First-principles data

In experiments on YVO4 (I41/amd), the band gap is 3.8 eV (zircon, single crystal, optical absorption and reflectance). When YVO4 [#141] (at the r²SCAN equilibrium geometry) is calculated with G0W0 from r2SCAN, the calculated band gap is 5.0 eV.
When the Ti 2p core level of Ti6AlBi [#38] (reference: titanium, in space group 194) is calculated with DFT-r2SCAN, the core-level binding energy shift is -0.25 eV and the final-state screening contribution to the chemical shift is 0.05 eV.